DFT results

Compound; Symmetry; System; Method; Remark; Result; expt.
Ta2Cl; C2/m; -; r²SCAN; -; "lattice constant a 4.977 Å; lattice constant b 3.369 Å; lattice constant c 6.433 Å; density 12.27 g/cm³; mean distance to the nearest neighbour 2.609 Å; β of the conventional cell 94.31 °"; -
WVSe3Te; P3m1; -; PBEsol; -; "density of states within about 0.2 eV of the Fermi level 0.301 states/eV per atom; spin polarisation near the Fermi level -46.02 %; largest spin moment on one atom 1.160 μB"; -
SnGe2S3; P3m1; -; LDA; doubtful: the gap is so narrow that the bands may be inverted; mean electron mass 0.09 electron masses; -
AgZrS2; R3m; -; PET-OMat-S (machine-learned potential); -; lowest optical phonon at the zone centre (negative if imaginary) 33.74 cm⁻¹; -
wurtzite ZnS; P63mc; -; PBEsol; -; "lattice constant a 3.783 Å; lattice constant c 6.212 Å; density 4.203 g/cm³; mean distance to the nearest neighbour 2.320 Å; shortest distance from S to its first shell of neighbours 2.320 Å; longest distance from S to its first shell of neighbours 2.323 Å"; a = 3.814, c = 6.258 Å (hexagonal), density 4.09 g/cm³ (wurtzite 2H, X-ray density)
Pt2NiCu3; Cm; (001) in-plane biaxial strain of -1%; SevenNet-0 (machine-learned potential); -; "energy relative to the unstrained cell 2.733 meV/atom; mean in-plane stress, positive in tension -3.453 GPa"; -
RbAu3S2; C2/m; -; r²SCAN; -; "shortest distance from S to its first shell of neighbours 2.303 Å; longest distance from S to its first shell of neighbours 2.338 Å"; -
CdZnSe2; P3m1; (0001) in-plane biaxial strain of +1%; PET-MAD-S 1.6 (machine-learned potential); without LO-TO splitting; top optical phonon 206 cm⁻¹; -
Sr2ScRuO6; R-3; -; PBE; -; net moment 0.3 μB per atom; -
BN; -; sheet, +1.6% biaxial strain in its plane; PBE; -; lowest optical phonon at the zone centre (negative if imaginary) 806.1 cm⁻¹; -
W2MoSi6; Fmmm; +0.75% [001] uniaxial strain; PBEsol; -; "energy relative to the unstrained cell 1.123 meV/atom; uniaxial stress, positive in tension 3.534 GPa"; -
wurtzite InN; P63mc; -; PET-OMat-S+D3(BJ) (machine-learned potential); -; volume 16 Å³ per atom; volume 15.39 Å³/atom (diffraction)
LaYSc2O6; Fm-3m; -; PBE; -; hole mass (harmonic mean over directions) 0.710 m_e; -
SiSe2; P63/mmc; -; PBE; -; "density 2.014 g/cm³; mean distance to the nearest neighbour 2.318 Å; lattice constant a 7.566 Å; lattice constant c 12.37 Å; mean distance from the Se site to its 2 nearest neighbours 2.318 Å"; SiSe2 (Ibam): density 3.65 g/cm³
PdAg2Cu3Sn2; Pm; +1.5% shear strain between [010] and [001]; LDA (VWN); -; density of states within about 0.2 eV of the Fermi level 0.303 states/eV per atom; -
W2SSeTe2; P3m1; -; r2SCAN+rVV10; -; volume 22 Å³ per atom; -